With r2SCAN, we obtain for the (111) facet of Ga2HgTi (space group P4/mmm) a work function of 4.45 eV.
Calculations on Li2CoO3 (space group C2/m) with r²SCAN+U yield a largest atomic moment of 0.93 μB, a magnetisation of 0.00 T and a lead of parallel spins over the best other order of -5 meV per magnetic atom.
Calculations on Sr2ZrSiO6 (space group Fm-3m) with r2SCAN yield a volume of 11.7 Å³/atom.
Calculations on Bi2Ir3Fe3V4Ti6 (space group I-4m2) with r2SCAN yield a volume of 16.1 Å³/atom.
Calculations on the (0001) facet of PdCo (space group R-3m) with r2SCAN yield a surface energy of 1.22 J/m2.
With r2SCAN, we obtain for the (321) facet of Pa3P4 (space group I-43d) a surface energy of 1.41 J/m2.
With HSEsol, we obtain for Ga5V4O16(PO4)·H2O (space group P1) a formation energy of -2.15 eV/atom.
With HSE06, we obtain for ordered W0.5Mo0.5SeS (space group P-6m2) a computed band gap of 1.22 eV. In the lab, W0.5Mo0.5SeS (alloy, P63/mmc) shows an optical gap of 1.74 eV (nanostructure, UV-Vis absorbance).
Calculations on Cr4Ge2O9Cl2 (space group P321) with r²SCAN+U+rVV10 yield a largest atomic moment of 2.41 μB, a magnetisation of 0.00 T and a lead of parallel spins over the best other order of -83 meV per magnetic atom.
With r2SCAN, we obtain for the (11-1) surface of CaB3N (space group P21/c) a surface energy of 1.38 J/m2.
With r²SCAN+rVV10, we obtain for In4N3 (space group I-4m2) a volume of 17.2 Å³/atom.
With a hybrid's calculation of manganese's light (HSE06 ΔSCF on r²SCAN+U's structure, scaled to measurement), we obtain for cubic perovskite AgMgF3 (space group Pm-3m) an energy of Mn²⁺'s emission of 2.13 eV.
Calculations on NbTiN2 (space group P4/nmm) with r2SCAN yield a density of 6.91 g/cm³, an energy above competing phases of 117 meV/atom, a cohesive energy of 6.70 eV/atom and a states at Fermi level of 0.43 per eV per atom.
Calculations on Ni3Zr3As4 (space group I-43d) with r²SCAN+rVV10 yield a density of 7.81 g/cm³, an energy above competing phases of 10 meV/atom and a cohesive energy of 5.46 eV/atom.
With r2SCAN, we obtain for AlGdCaO4 (space group I4mm) a volume of 11.4 Å³/atom.
Calculations on the (001) facet of Hf3Ba3RbO8F3 (space group P4/nmm) (against: CdTe) with HSE06, as a correction to r²SCAN+rVV10 yield an ionisation energy by HSE06 of 4.27 eV and an electron affinity by HSE06 of -0.78 eV.